compound & symmetry & expt. & theory & calculated electronic band gap [eV] \\
\hline
vacancy-ordered double perovskite Cs$_2$TeCl$_6$ & No. 225 & optical gap 3.15 eV (powder, 300 K, UV-vis absorption) & an optimally tuned hybrid with spin-orbit coupling & 4.31 \\
monoclinic PTeO$_4$F & No. 9 & - & evGW0 & 7.97 \\
orthorhombic AlZnLu & No. 74 & - & DFT (PBE) & 0.00 \\
ZnTe & - & band gap 2.25 eV (zinc blende) & DD-r2SCANH with spin-orbit coupling & 2.32 \\
tetragonal NbI$_4$F & No. 87 & - & r2SCAN+rVV10 & 0.73 \\
Ba2SrMoO6 & I4/m & - & hybrid DFT (HSE06) & 3.69 \\
triclinic Li$_3$AsF$_6$ & No. 2 & - & DFT (r2SCAN) & 5.45 \\
orthorhombic HgRb$_2$Se$_2$ & No. 72 & - & hybrid DFT (HSE06) & 2.16 \\
LuBiO2I2 & P4mm & - & hybrid DFT (HSE06) & 2.73 \\
ZnGaAsTe & Pmn21 & - & hybrid DFT (HSE06) & 1.35 \\
rock-salt CsCl & No. 225 & CsCl (Pm-3m): band gap 8.0 eV & optB86b-vdW & 4.90 \\
orthorhombic TaKS$_3$ & No. 36 & - & hybrid DFT (HSE06) & 0.91 \\